DFT results

## TaFeBa<sub>4</sub>O<sub>8</sub> [Cmmm, orthorhombic]
DFT-r2SCAN results
calculated band gap: 1.32 eV

## YAsS [Pnma, orthorhombic]
DFT-r2SCAN results
net moment: 0.00 μB/atom

## B2 AlY(100)
DFT-r2SCAN results
surface energy: 1.44 J/m2

## CrFeZnO<sub>4</sub> spinel [Imma, orthorhombic]
r2SCAN+U results
density: 5.34 g/cm³
energy above competing phases: 0 meV/atom

## Dy<sub>4</sub>Te<sub>3</sub>S<sub>4</sub> [C2/m, monoclinic]
derived from a search for surface states (r2SCAN+rVV10) results
remark: 4f levels left out
share of the crystal's semilocal gap that the face keeps: 98 %

## Ti<sub>7</sub>Zr<sub>5</sub>O<sub>24</sub> [Pc, monoclinic], F at an interstitial site
the study of a defect (r2SCAN, against HSE06's band edges) results
defect's formation energy in mid-gap, under the growth that favours it: 1.63 eV
interstitial's formation energy in mid-gap, from its element: -1.17 eV

## TlCu15Zn8Ge8S32 [P-4]
r2SCANh results
energy of formation: -0.57 eV/atom

## Cu<sub>4</sub>RbS<sub>3</sub>(101) [P4/mmm, tetragonal]
DFT-r2SCAN results
surface energy: 0.33 J/m2

## CsAsSe<sub>3</sub>(001) [P2<sub>1</sub>, monoclinic]
DFT-r2SCAN results
remark: on (001), next to Se
energy of H2's fragments side by side in r2SCAN: 0.35 eV

## InBa<sub>2</sub>O<sub>3</sub>F [P4/nmm, tetragonal]
DFT-HSE06 results
calculated least direct gap: 4.54 eV
calculated band gap with spin-orbit coupling: 3.71 eV
measured: band gap 4.28 eV (powder, diffuse reflectance)

## In<sub>4</sub>HgTe<sub>3</sub> [P2/c, monoclinic]
r2SCAN+rVV10 results
density: 7.40 g/cm³
energy above competing phases: 42 meV/atom
cohesive energy: 2.65 eV/atom
states at Fermi level: 0.31 per eV per atom

## Nb3Ni [Pm-3n], (111) surface
DFT-r2SCAN results
adsorption energy of whole H2O in r2SCAN: -1.03 eV

## Ru<sub>2</sub>SrSb<sub>2</sub>(001) [I4/mmm, tetragonal]
r2SCAN+rVV10 results
work function: 2.13 eV

## Cd<sub>2</sub>Si<sub>2</sub>As<sub>3</sub>P [C2, monoclinic]
DFT-HSE06 results
calculated band gap: 1.72 eV

## PtMg<sub>2</sub>Y [Cmcm, orthorhombic]
r2SCAN+rVV10 results
density: 6.41 g/cm³
energy above competing phases: 11 meV/atom
cohesive energy: 4.25 eV/atom
states at Fermi level: 0.52 per eV per atom

## Co<sub>3</sub>USi<sub>2</sub>(001) [C2/m, monoclinic]
r2SCAN+rVV10 results
work function: 3.64 eV

## Zn<sub>2</sub>IrBa(100) [Cmcm, orthorhombic]
the study of adsorption in HSE06+D4 (starting from r2SCAN's structures) results
adsorption energy of C by HSE06+D4: 3.03 eV
adsorption energy of O by HSE06+D4: -1.10 eV
adsorption energy of C less that of O by HSE06+D4: 4.124 eV

## CuZr<sub>3</sub>O(001) [Cmcm, orthorhombic]
DFT-r2SCAN results
surface energy: 1.93 J/m2

## In3GaSb4 [P-43m]
r2SCAN+rVV10 results
density: 5.66 g/cm³
energy above competing phases: 12 meV/atom
cohesive energy: 2.96 eV/atom

## Pd<sub>5</sub>Se [C2/m, monoclinic]
DFT-r2SCAN results
net moment: 0.00 μB/atom

## Sr7Mn4O15 [P21/c]
r2SCAN+U results
density: 5.23 g/cm³
energy above competing phases: -6 meV/atom

## ZrAg<sub>2</sub>Te<sub>3</sub> [C2/m, monoclinic]
r2SCAN+rVV10 results
bulk modulus: 41 GPa

## ZrBaTe<sub>3</sub> [Pnma, orthorhombic]
DFT-HSE06 results
calculated least direct gap: 0.29 eV
calculated band gap with spin-orbit coupling: 0.16 eV

## Sc<sub>3</sub>BO<sub>6</sub> [Cmc2<sub>1</sub>, orthorhombic]
the study of doping limits (r2SCAN, against HSE06's band edges) results
n-type doping limit below the conduction-band bottom: 0.87 eV